formula & space group & case & method & remark & result & experiment \\
\hline
NbMoS$_{2}$Se$_{2}$ & C2/m & - & HSE06+D3(BJ) & - & computed band gap 0.00 eV & - \\
FeSeS & P213 & neutral Se vacancy, 24-atom cell & rMS-RPBEl & - & total magnetization of the cell 6 Bohr magnetons; largest on-site spin moment 2.015 Bohr magnetons & - \\
Ir$_{4}$Rh & R$\bar{3}$m & - & DFT (PBEsol) & - & DOS near E$_{F}$ (about ±0.4 eV) 1.013 states/eV per atom & - \\
AlB$_{2}$ & P6/mmm & Sn incorporated on the Al sublattice ($\mathrm{Sn_{Al}}$), 1 of 8 replaced & hybrid DFT (HSE06) & - & DOS near E$_{F}$ (about ±0.4 eV) 0.125 states/eV per atom & - \\
ZnSnSi$_{2}$O$_{7}$ & C2/c & - & DFT (r2SCAN) & - & a-axis lattice constant 6.491 Å; unit-cell parameter b 8.362 Å; c 9.389 Å & - \\
Hf4S5SeTe2 & Pm & sheet, 2 layers & DFT (LDA) & doubtful & E$_{vac}$ − E$_{F}$ 5.17 eV & - \\
ordered In$_{0.5}$Al$_{0.5}$N(010) surface & Pna2$_{1}$ & 16.6 Å slab & HSEsol & - & IP 6.30 eV & - \\
Ti$_{5}$Au$_{2}$Al & I4/mmm & neutral Al-on-Ti antisite ($\mathrm{Al_{Ti}}$) (next to 2 Al, 4 Au and 6 Ti), 32-atom cell, chemical potentials of the pure elements & hybrid DFT (HSE06) & doubtful: it includes the strain energy of another functional's geometry & E$_{form}$ -0.19 eV & - \\
chalcopyrite MgSiP$_{2}$ & - & Zn incorporated on the Mg sublattice ($\mathrm{Zn_{Mg}}$), 1 of 8 replaced & DD-r2SCANH & - & computed largest spacing between adjacent energy levels near the Fermi level 2.227 eV; computed HOMO-LUMO energy gap ΔE$_{HL}$ 2.227 eV & undoped MgSiP2 (I-42d): band gap 2.2 eV \\
BaSrCdAs$_{2}$(010) surface & Cmc2$_{1}$ & 8.7 Å slab & hybrid DFT (HSE06) & - & average nearest-neighbour interatomic distance 2.894 Å; film thickness t from the outermost nuclear positions 6.643 Å; min. internuclear distance 2.650 Å & - \\
In$_{5}$Al$_{2}$Sb$_{7}$ & Cm & Ga incorporated on the In sublattice ($\mathrm{Ga_{In}}$) (site 1 of 5), 1 of 15 replaced & r2SCAN+D3(BJ) & - & substitution energy 0.02 eV & - \\
Mg$_{5}$CdSe$_{6}$ & C2/m & - & DFT (r2SCAN) & - & formation energy -1.31 eV per atom & - \\